First-principles data

Q: What does r²SCAN+rVV10 give for HgSe (Pm-3n, #223)?
A: The volume is 36.2 A^3/atom.
Experimentally, HgSe (F-43m) has a volume of 27.98 Å³/atom (diffraction).

Q: What does r2SCAN give for Hf8Rh2O (C2/m, #12)?
A: The unscreened plasma frequency is 2.71 eV, the root-mean-square Fermi velocity is 2.54 ×10⁵ m/s, the electrical resistivity times electron MFP is 19.1 ×10⁻¹⁶ Ω m², the lowest free-carrier plasma energy is 1.68 eV, the largest intraband plasma frequency is 3.57 eV and the resistivity × MFP along the best axis is 12.0 ×10⁻¹⁶ Ω m².

Task: estimate the r²SCAN+rVV10 result for NaCeTe2 (R-3m, #166).
Answer: mean Bader charge on sodium atoms 0.86 e, mean Bader charge on cerium atoms 1.71 e and mean Bader charge on tellurium atoms -1.28 e

Q: What does r2SCAN give for MnPt12Al3 (P4/mmm)?
A: The net magnetic moment μ is 0.00 μ_B/atom.

Task: estimate the r²SCAN+rVV10 result for Ac4N2Te2Se (C2/m, #12).
Answer: formation energy from the elements -1.93 eV per atom

Q: What does r²SCAN+U give for Sr2YFeO5 (Cmc21, #36)?
A: The yttrium 4d occupation number per atom is 1.3, the occupied Y 4d band center relative to the valence band maximum is -1.92 eV, the iron 3d occupation number per atom is 5.7, the occupied Fe 3d band center relative to the valence band maximum is -5.02 eV, the oxygen 2p occupation number per atom is 5.2 and the occupied O 2p band center relative to the valence band maximum is -1.59 eV.

Task: estimate the r²SCAN shifted to the HSE06 gap result for NaSiBO4 (P63, #173).
Answer: refractive index n (λ → ∞) 1.57, optical dielectric constant 2.46, refractive index at 589 nm 1.58, birefringence in the long-wavelength limit 0.006, optical anisotropy Δn (589 nm) 0.006 and Abbe's number 92
In the lab, NaSiBO4 (isometric) shows a refractive index of 1.572 (at 589 nm).

Q: What does r²SCAN+rVV10 give for Cs2Mn3S4 (Ibam)?
A: The volume is 25.8 A^3/atom.
Experimentally, it has a volume of 26.86 Å³/atom (diffraction).

Task: estimate the r2SCAN result for FeIr4CuGa2 (P4/mmm, #123).
Answer: product of resistivity and electron mean free path along the least favourable axis 14.3 ×10⁻¹⁶ Ω m² and spin polarization P of the electric current 50 %

Q: What does HSE06 give for Ca2MnPaO6 (P21/c, #14)?
A: The theoretical smallest direct gap is 3.62 eV and the theoretical Eg^SOC is 3.42 eV.

Task: estimate the r2SCAN result for Sc2Mg2Ag2AuIn (P-4m2, #115).
Answer: modulus of rigidity (G) 33.9 GPa, E 89.3 GPa, Poisson ratio 0.32, density 7.12 g/cm3, bulk modulus 81.1 GPa and AU 2.0

Task: estimate the r2SCAN result for Hf6Co5Rh (C2/m, #12).
Answer: net magnetic moment μ 0.00 μ_B/atom

Task: estimate the HSE06 result for K4Mg3MnF12 (Im-3m, #229).
Answer: max abs(m) in Mn atomic spheres 4.24 μ_B

Task: estimate the r²SCAN+rVV10 shifted to the HSE06 gap result for C16H32N2O9 (C2, #5).
Answer: refractive index n (λ → ∞) 1.63, optical dielectric constant 2.65, refractive index at 589 nm 1.64, birefringence in the long-wavelength limit 0.012, optical anisotropy Δn (589 nm) 0.012 and Abbe's number 76

Task: estimate the r2SCAN result for LiPaZrS4 (Imma).
Answer: protactinium 6d density of states at the Fermi energy per eV per protactinium atom 0.34, protactinium 5f density of states at the Fermi energy per eV per protactinium atom 1.38, zirconium 4d density of states at the Fermi energy per eV per zirconium atom 1.10 and sulfur 3p density of states at the Fermi energy per eV per sulfur atom 0.060

Task: estimate the r2SCAN result for Ti3Ir2Pt (Cmmm, #65).
Answer: d ln μ/d ln V of the magnetic moment μ 1.35 and bulk modulus 233 GPa

Q: What does r2SCAN give for Ba2Ag4SnGe3 (P-4m2, #115)?
A: The unscreened free-carrier plasma energy ħω_p is 4.78 eV, the minimum unscreened ħω_p over polarizations is 3.77 eV, the energy of the lowest plasmon mode is 11.49 eV, the plasmonic quality factor −ε1/ε2 at 633 nm is 0.66, the total solar absorptance of an opaque surface is 39 % and the daylight transmission at 10 nm thickness is 51 %.

Task: estimate the r2SCAN result for Li4PtRuO6 (C2, #5).
Answer: net magnetic moment μ 0.00 μ_B/atom

Q: What does r2SCAN give for YMgPt4 (F-43m, #216)?
A: The reflectance trough wavelength is 600 nm and the minimum reflectance of the dip is 52 %.

Q: What does r2SCAN give for GdY2PdPt2In3 (Amm2)?
A: The net magnetic moment μ is 0.00 μ_B/atom.

Task: estimate the r2SCAN result for TiTa6Nb5 (Immm).
Answer: formation energy from the elements 0.01 eV per atom

Q: What does r2SCAN give for Sr3Ga10GeO20 (C2/m, #12)?
A: The nearest-neighbour Ga–O distance is 1.81 Å, the nearest-neighbour Ge–O distance is 1.87 Å and the nearest-neighbour Sr–O distance is 2.49 Å.

Task: estimate the r²SCAN+rVV10 result for Ca(NH3)(H5BN)2 (P21/c).
Answer: conduction-band effective mass along the bc-plane normal 1.1 mₑ, electron effective mass along b 1.1 mₑ and electron effective mass along [001] 6.8 mₑ

Q: What does r²SCAN+rVV10 give for LiBaTe2 (P4/nmm, #129)?
A: The colour parameter L* is 48, the colour parameter a* is 33, the b* coordinate in CIELAB colour space is 6 and the C*ab is 33.